At the AM05 level, C15 LuFe2 [Fd-3m] shows a spin moment per Lu atom of 0.20 μ_B and a spin moment per Fe atom of 1.62 μ_B. When it is measured, the ordered moment is 1.69 μB (polycrystal, for Fe, 4.2 K, 57Fe spin-echo NMR).
According to optB86b-vdW, Lu [P63/mmc] has a spin moment per Lu atom of 0.00 μ_B.
At the BEEF-vdW level, rhombohedral LuCo₃ [R3̄m] shows a spin moment per Lu atom of 0.20 μ_B and a spin moment per Co atom of 1.61 μ_B.